Simulation summary

trigonal gadolinium oxyselenide (P-3m1, No. 164) was studied in HSE06 hybrid DFT, where its highest Γ-point phonon frequency without LO–TO splitting (HSE06) equals 444 cm^-1, its HSE06 Raman efficiency of the most intense line above 50 cm⁻¹ equals 125.4 10⁻⁹ per cm and steradian, its HSE06 Raman efficiency summed over all non-longitudinal modes above 50 cm⁻¹ equals 406.1 10⁻⁹ per cm and steradian and its area of the dominant Raman line normalised to that of the whole spectrum, from the HSE06 hybrid functional equals 31 %.

Within HSE06+D3, cinnabar (mercury sulfide) is found to have a highest Γ-point phonon frequency without LO–TO splitting (HSE06) of 350 cm^-1, a fraction of the total IR intensity in the strongest line (HSE06) of 27 %, a maximum IR mode intensity calculated with HSE06 of 131 km/mol per formula unit and a volume-normalised total infrared band strength at the HSE06 level of 10.70 km/mol per Å³. When it is measured, the highest zone-centre phonon is 347.6 cm⁻¹ (cinnabar, powder, Raman spectroscopy).

Within HSE06 hybrid DFT, Ag2BeSnTe4 (I-4) is found to have a highest Γ-point phonon frequency without LO–TO splitting (HSE06) of 432 cm^-1, a maximum IR mode intensity calculated with HSE06 of 668 km/mol per formula unit, a volume-normalised total infrared band strength at the HSE06 level of 5.68 km/mol per Å³, a fraction of the total IR intensity in the strongest line (HSE06) of 49 % and a strongest IR-active phonon frequency from the HSE06 hybrid functional of 432 cm^-1.

monoclinic CuNiO2 (C2/m, No. 12) was studied in HSE06 hybrid DFT, where its highest Γ-point phonon frequency without LO–TO splitting (HSE06) equals 597 cm^-1, its maximum IR mode intensity calculated with HSE06 equals 791 km/mol per formula unit, its volume-normalised total infrared band strength at the HSE06 level equals 54.28 km/mol per Å³, its fraction of the total IR intensity in the strongest line (HSE06) equals 38 % and its strongest IR-active phonon frequency from the HSE06 hybrid functional equals 467 cm^-1.

rhombohedral CaF6Mn (R-3, No. 148) was studied in HSE06 hybrid DFT (remark: relaxed again to an a axis 7% longer than its try's), where its highest Γ-point phonon frequency without LO–TO splitting (HSE06) equals 653 cm^-1, its maximum IR mode intensity calculated with HSE06 equals 1422 km/mol per formula unit, its volume-normalised total infrared band strength at the HSE06 level equals 23.62 km/mol per Å³, its fraction of the total IR intensity in the strongest line (HSE06) equals 48 % and its strongest IR-active phonon frequency from the HSE06 hybrid functional equals 601 cm^-1.

hexagonal silver cobalt oxide (P6_3/mmc, No. 194) was studied in HSE06 hybrid DFT, where its highest Γ-point phonon frequency without LO–TO splitting (HSE06) equals 729 cm^-1, its maximum IR mode intensity calculated with HSE06 equals 1296 km/mol per formula unit, its volume-normalised total infrared band strength at the HSE06 level equals 37.75 km/mol per Å³, its fraction of the total IR intensity in the strongest line (HSE06) equals 79 % and its strongest IR-active phonon frequency from the HSE06 hybrid functional equals 590 cm^-1.

Within HSE06+D3, tetragonal GeIn2Se (I-42d, No. 122) is found to have a highest Γ-point phonon frequency without LO–TO splitting (HSE06) of 259 cm^-1.

hexagonal cadmium hydroxybromide (P6_3mc, No. 186) was studied in HSE06+D3, where its highest Γ-point phonon frequency without LO–TO splitting (HSE06) equals 3769 cm^-1, its fraction of the total IR intensity in the strongest line (HSE06) equals 37 %, its maximum IR mode intensity calculated with HSE06 equals 521 km/mol per formula unit, its volume-normalised total infrared band strength at the HSE06 level equals 22.37 km/mol per Å³ and its strongest IR-active phonon frequency from the HSE06 hybrid functional equals 746 cm^-1.